r2SCAN+D3(BJ) predicts that Zn₃Cu₄ (#12) has a mean density of states in a window of roughly ±0.4 eV centred on E_F of 0.259 states/eV per atom.
PBEsol predicts that the (10-10) surface of BaMnP2Se8 (P-3) (10.5 Å film) has an electron affinity (EA) of 5.15 eV.
r2SCAN gives RbSb (#14) an average volume per atom of 42.8 A^3/atom. When RbSb (P21/c) is measured, the volume is 41.24 Å³/atom (293 K, diffraction).
PET-OMat-S (machine-learned potential) gives the (010) surface of RuTa₂Sc (#71) (6.7 Å film) a surface formation energy of 2.10 J/m^2.
HSE06 predicts that the neutral point defect Ta_Y (site 2 of 2) in Pt₁₂TaY₃ (#123) (32-atom cell, from the pure elements) (remark: doubtful: it includes the strain energy of another functional's geometry) has a defect formation energy of 1.22 eV.
GAM predicts that a neutral In-on-Rb antisite in RbIn4 (I4/mmm) (25-atom cell) has a mean density of states in a window of roughly ±0.4 eV centred on E_F of 0.387 states/eV per atom.
MS2 predicts that ordered Y₂Si₁.₅Ge₁.₅ (#8) (remark: doubtful: it includes the strain energy of another functional's geometry) has an E_f of -0.74 eV/atom.
HSE06 gives the (112̄0) surface of Cu₂Ni₂Ru (#166) (8.9 Å film) a WF of 4.36 eV.
PET-OMat-S (machine-learned potential) gives Cu₂Pd₄AlMg₉ (#1) (close pair) a pair interaction energy E_int (negative values indicate attraction) of 0.070 eV.
GFN1-xTB (tight binding) predicts that PdNiNb₄S₈ (#2) has a mean density of states in a window of roughly ±0.4 eV centred on E_F of 0.964 states/eV per atom and a Nb₂PdS₄–Nb₂NiS₄ mixing energy (C2/m endmembers as reference) of 0.293 meV per atom.
PBEsol gives BaRuCoO5 (C2/c) (remark: doubtful) a net magnetization of 0.22 Bohr magnetons per atom.
r2SCAN gives the point defect O_F in Pb₃Sr₅F (#69) (1 in 4) an energy of substitution of 1.15 eV.
r2SCAN gives zirconia (#125) an average volume per atom of 11.2 A^3/atom. When ZrO2 (P21/c) is measured, the volume is 11.72 Å³/atom (diffraction).
HSE06 gives the neutral point defect V_Pd (site 1 of 2) in SnPd₆Ba₂Sb (#12) (30-atom cell, from the pure elements) (remark: doubtful: it includes the strain energy of another functional's geometry) a defect formation energy of 0.90 eV.
HSE06 gives the (001) surface of Rh₄Ir₅ (#71) (11.4 Å film) (remark: doubtful: it includes the strain energy of another functional's geometry) a surface formation energy of 3.23 J/m^2.
PBEsol predicts that Fe₃LaCa₂O₉ (#164) has an average volume per atom of 10.6 A^3/atom.
SG4 gives the point defect Mo_Sc (5-fold site) in Sc₅Te₃ (#193) (1 in 20) a mean density of states in a window of roughly ±0.4 eV centred on E_F of 0.895 states/eV per atom.
MACE-MPA-0 (machine-learned potential) gives Ta3VPt8Ni4 (I222) an E_f of -0.55 eV/atom.
SevenNet-0 (machine-learned potential) predicts that KNaTa2O6 (P4/mmm) has an average volume per atom of 12.9 A^3/atom.
BLYP predicts that the neutral point defect V_Ge in SnGeSi₁₀ (#156) (48-atom cell, from the pure elements) (remark: doubtful: it includes the strain energy of another functional's geometry) has a defect formation energy of 2.40 eV.
HSE06 predicts that the neutral point defect V_P (site 4 of 5) in a sheet of AsP₅ (30-atom cell) has a calculated max. energy gap near E_F of 1.164 eV, a calculated gap between the highest occupied and lowest unoccupied levels of 1.164 eV, a cell spin magnetic moment of 1 Bohr magnetons and a maximum local spin moment of 0.300 Bohr magnetons.
HSE06 gives the (100) surface of AlCu₂Ag (#59) (8.6 Å film) a WF of 4.73 eV.
PBEsol predicts that BiAuCa (#166) has a mean density of states in a window of roughly ±0.4 eV centred on E_F of 0.208 states/eV per atom.
PBEsol predicts that the neutral point defect Si_W (3-fold site) in Ti₂WC₂Si (#156) (48-atom cell, from the pure elements) has a defect formation energy of 1.63 eV.